DFT results

h-WO3 (#191), Mn-for-W substitution, 16.7% Mn substitution by HSE06 hybrid DFT → computed width of the largest electronic gap close to EF 0.830 eV, computed energy gap between occupied and unoccupied states 0.238 eV, net μ_spin per cell 1 μB, largest local magnetic moment (spin contribution) 2.822 μB [expt.: WO3 (hexagonal, P6/mmm): optical gap = 3.17 eV (nanostructure, hydrothermal nanosheet film grown with 20% ethanol, UV-Vis Tauc plot)]
anti-rutile Ti2N, (001) face, 7.5 Å slab by DFT (PBEsol) → density of electronic states g(E) within roughly 0.2 eV on either side of the Fermi level 1.007 states/eV per atom
tetragonal Pt5ZnAs (platinum zinc arsenide) (#123) by r2SCAN meta-GGA → unit-cell edge length a 3.922 angstrom, cell length c 7.128 angstrom
Co2IrCu3Al3 (Fmm2) by r2SCAN meta-GGA → crystallographic density Dx 8.846 g/cc, mean nearest-neighbour (NN) spacing 2.440 angstrom, unit-cell edge length a 4.090 angstrom, unit cell dimension b 12.28 angstrom, cell length c 8.699 angstrom, Co–neighbour distance averaged over the 8 closest atoms 2.483 angstrom
triclinic Mg4Si4SeO11 (#1), middle pair by HSE06 hybrid DFT (remark: doubtful) → pair interaction energy (negative = attractive) -4.269 eV
m-Li2ZrO3 by r2SCAN meta-GGA → crystallographic density Dx 4.206 g/cc, mean nearest-neighbour (NN) spacing 2.076 angstrom, unit-cell edge length a 5.352 angstrom, unit cell dimension b 9.037 angstrom, cell length c 5.384 angstrom, lattice parameter β (conventional cell) 111.8 ° [expt.: density = 4.15 g/cm³, a = 5.427, b = 9.031, c = 5.423 Å (powder X-ray diffraction, on the paper's own axes)]
rhombohedral ScGe2BiTe5 (#160), Al-for-Ge substitution (site 1 of 2), 12.5% Al substitution by r²SCAN+rVV10 → unit-cell edge length a 4.166 angstrom, cell length c 54.09 angstrom, ⟨dNN⟩ (dopant site, 3-fold coordination) 2.721 angstrom, per-atom volume change ΔV/V0 -0.985 %
orthorhombic Mn3Fe2Ge3 (manganese iron germanide) (#69) by TM → computed band gap 0.00 eV
In2Al2NP3 (P3m1), neutral In vacancy (next to 3 N and 1 P), 32-atom cell, from the pure elements by rMS-RPBEl (remark: doubtful: it includes the strain energy of another functional's geometry) → E_form 3.86 eV
trigonal YbPdTl intermetallic (#157), In-for-Tl substitution, 1-in-9 replacement by r2SCAN meta-GGA → ΔE_sub -0.46 eV
rhombohedral CaSn2Bi2 intermetallic (#166), (10-11) face, 11.6 Å slab by DFT (PBEsol) → computed band gap 0.00 eV
anti-NiAs-type NbN by r2SCAN meta-GGA → unit-cell edge length a 2.970 angstrom, cell length c 5.579 angstrom, crystallographic density Dx 8.330 g/cc, mean nearest-neighbour (NN) spacing 2.210 angstrom, Nb–neighbour distance averaged over the 6 closest atoms 2.210 angstrom [expt.: a = 2.965, c = 5.535 Å (δ', hexagonal); NbN (fcc, Fm-3m): density = 8.4 g/cm³ (298 K)]
YSc6N7 (Immm) by HISS → computed width of the largest electronic gap close to EF 1.460 eV, computed energy gap between occupied and unoccupied states 1.460 eV
monoclinic CaCoAsO4F (#15) by PBEsol+U → largest local magnetic moment (spin contribution) 2.751 μB
tetragonal SrIrSi (strontium iridium silicide) (#129), (100) face, 10.2 Å slab by r2SCAN meta-GGA → γ_surf 1.19 J/m2
tetragonal BaCaSb (barium calcium antimonide) (#129), (101) face, 12.9 Å slab by r2SCAN meta-GGA → γ_surf 0.49 J/m2
orthorhombic BaVS3 by r2SCAN meta-GGA (remark: doubtful: this method may have relaxed the cell to another structure than the given one) → computed band gap 0.63 eV
rhombohedral AgBr3 (silver bromide) (#166), (11-20) face, 12.5 Å slab by HSEsol → EA 5.54 eV
cubic Cs2LiFeCl6 (cesium lithium iron chloride) (#225), (110) face, 14.1 Å slab by HSE06 hybrid DFT (remark: not the ground state) → largest local magnetic moment (spin contribution) 4.174 μB
rhombohedral Ga7AlAs7Sb (#160), neutral vacant Ga site (site 7 of 7), relative to the pure elements, supercell of 48 atoms by DFT (PBEsol) → E_form 3.00 eV
Mn2Pt5Zn intermetallic, film, in (100) orientation,, around 8 Å thick, {110} surface in the parent cubic setting, substitutional Cr on the outermost Mn sites by r2SCAN meta-GGA → work function 4.65 eV
tetragonal UCuAs2 (uranium copper arsenide) (#129) by DFT (PBEsol) → unit-cell edge length a 3.905 angstrom, cell length c 9.324 angstrom, crystallographic density Dx 10.54 g/cc, mean nearest-neighbour (NN) spacing 2.667 angstrom, smallest interatomic separation 2.501 angstrom [expt.: density = 10.04 g/cm³ (tetragonal)]
tetragonal WPd5Cu4 intermetallic (#123), (110) face, 3.9 Å slab by r2SCAN meta-GGA → γ_surf 1.88 J/m2
In2Al4As3Sb3 (P3m1), P substituting for As (site 1 of 3), 1 in 9 by r²SCANh → computed width of the largest electronic gap close to EF 0.652 eV, computed energy gap between occupied and unoccupied states 0.652 eV